First-principles data

orthorhombic Al₄PAs₃ in #38, neutral interstitial P (Pᵢ), 64-site supercell, all Δμ = 0 relative to the elemental phases by MACE-MPA-0 (machine-learned potential) → formation energy 2.30 eV
trigonal SnO₂(0001) surface in #154, 10.4 Å thick film by DFT (PBE) (remark: doubtful: it includes the strain energy of another functional's geometry) → surface energy 0.66 J/m2
tetragonal Hf₂TiZrO₈ in #111 by hybrid DFT (HSE06) (remark: doubtful: it includes the strain energy of another functional's geometry) → energy of mixing from Hf3ZrO8 and Ti3ZrO8 in the P-42m structure -34.52 meV/atom
trigonal ZnCd₃Se₂Te₂ in #156, Cd-site In (InCd) (next to 4 Te), sublattice concentration 1/12 by PW91 (remark: doubtful: it includes the strain energy of another functional's geometry) → substitution energy 0.51 eV
HfTiN2 in P4/nmm, (100) surface, 6.3 Å film by rev-vdW-DF2 → work function 3.74 eV
monoclinic Cs₄Hg₂Te₃S in #6 by PBE+D3(BJ) (remark: doubtful) → hole mass (harmonic mean over directions) 1.853 m_e
orthorhombic SnGeSi(100) surface in #44, 6.2 Å layer with hydrogen surface passivation by DFT (PBE) → electron affinity 3.37 eV
tetragonal YCuAs₂ in #129, neutral interstitial As (Asᵢ), supercell of 32 atoms by DFT (LDA) → density of states within about 0.4 eV of the Fermi level 0.303 states/eV per atom
zinc-blende AlAs(110) surface, 12.2 Å thick film by PBEsol+D3(BJ) → ionization potential 5.27 eV [experiment: AlAs (F-43m): ionisation energy = 6 eV]
CoNi2 in P-3m1, (0001) surface, 6.0 Å film by DFT (LDA) → density of states within about 0.2 eV of the Fermi level 1.490 states/eV per atom, spin polarisation near the Fermi level -79.67 %, largest spin moment on one atom 1.795 μB
orthorhombic Hf₃C₂N in #71 by DFT (PBEsol) → volume 11.9 Å³/atom
wurtzite CdS in P63mc, (10-10) surface, 7.1 Å film by HSE06@PBE → electron affinity 4.04 eV [experiment: CdS (P63mc): electron affinity = 4.5 eV (approximate value)]
Ag5Pb2O6 in P-31m, neutral N interstitial, 26-atom cell, from the pure elements by PET-OMat-S (machine-learned potential) → formation energy 2.54 eV
β-GaSe, nanosheet, layer count 2 by HSE06@PBE → computed smallest direct gap 2.388 eV [experiment: bulk GaSe (P63/mmc): smallest direct gap = 1.97 eV (powder, diffuse reflectance)]
HfTi4N5 in R-3m, P substituting for N (site 2 of 3), 1 in 20 by DFT (r2SCAN) → substitution energy 3.80 eV
2H-WS₂ in #194, W-site vanadium, doped at 1 in 8, biaxially strained by +2.4% in the (0001) plane by PBE+D3(BJ) → lattice constant a 3.229 Å, lattice constant c 11.90 Å, mean distance from the doped site to its 6 nearest neighbours 2.375 Å, change in volume per atom -1.105 %